| formula | space group | functional | atomic volume [A^3/atom] | lab value |
|---|---|---|---|---|
| Ba4Mg3Ag | P4/mmm | DFT (r2SCAN) | 39.9 | - |
| Pm6IrO12 | R-3 | DFT (r2SCAN) | 14.8 | - |
| Li2Pd4HgPb | R-3m | DFT (r2SCAN) | 16.2 | - |
| MgMnP | Pnma | DFT (r2SCAN) | 15.3 | - |
| BaSrLa2Se4 | P2/m | r²SCAN+rVV10 | 30.3 | - |
| EuReH9 | Cmcm | DFT (r2SCAN) | 8.8 | - |
| Na2Ag(CO3)2 | P21/c | DFT (r2SCAN) | 12.6 | - |
| Zr2CTe | P63/mmc | DFT (r2SCAN) | 18.2 | - |
| Rb2CePa2Te6 | C2/m | r²SCAN+rVV10 | 41.6 | - |
| Sc2FeSn6 | Cmmm | DFT (r2SCAN) | 23.0 | - |
| YPd8Zn2 | C2/m | DFT (r2SCAN) | 15.5 | - |
| Zr2NiSi | P21/m | DFT (r2SCAN) | 17.5 | - |
| C6H3ClN2O4 | P21/c | r²SCAN+rVV10 | 11.8 | volume 12.34 Å³/atom (150 K, diffraction) |
| Rb6IBr5 | C2/m | r²SCAN+rVV10 | 41.5 | - |
| TiNb4V | P-1 | DFT (r2SCAN) | 17.3 | - |
| C20H34N2NiO10 | P-1 | r²SCAN+rVV10 | 7.8 | - |
| CsYMnBr6 | P312 | r²SCAN+U+rVV10 | 38.6 | - |
| mercury(II) bromide | P-3m1 | r²SCAN+rVV10 | 29.4 | HgBr2 (Cmc21): volume 32.73 Å³/atom (diffraction) |
| Ba2Ag3Ga5 | P-4m2 | DFT (r2SCAN) | 23.3 | - |
| Nb2PtSe2S4 | C2/m | r²SCAN+rVV10 | 20.6 | - |
| Rb3Ca2PuO6 | C2/m | DFT (r2SCAN) | 17.1 | - |
| Ni3RuRh3 | P63/m | DFT (r2SCAN) | 12.5 | - |
| Rb2AgInF6 | Fm-3m | DFT (r2SCAN) | 17.7 | - |
| Y2CuSi | P21/m | DFT (r2SCAN) | 22.0 | - |
| MnFe2PtN | P4/mmm | DFT (r2SCAN) | 11.8 | - |
| Fr2NpO3 | Cmc21 | r²SCAN+rVV10 | 24.4 | - |
| Li3CrV2Se6 | C2/m | DFT (r2SCAN) | 18.6 | - |
| niobium triselenide | Cmcm | r²SCAN+rVV10 | 21.6 | NbSe3 (P21/m): volume 21.39 Å³/atom (diffraction) |
| YSc2Pd9 | P4/mmm | DFT (r2SCAN) | 16.2 | - |
| Cd2PAt | I-42d | r²SCAN+rVV10 | 32.6 | - |
| RbCl3 | Pnma | r²SCAN+rVV10 | 29.0 | - |
| Mg3Mn3O4(BO3)2 | P1 | r²SCAN+U | 9.8 | Mg3Mn3O4(BO3)2 (P21/m): volume 9.76 Å³/atom (diffraction) |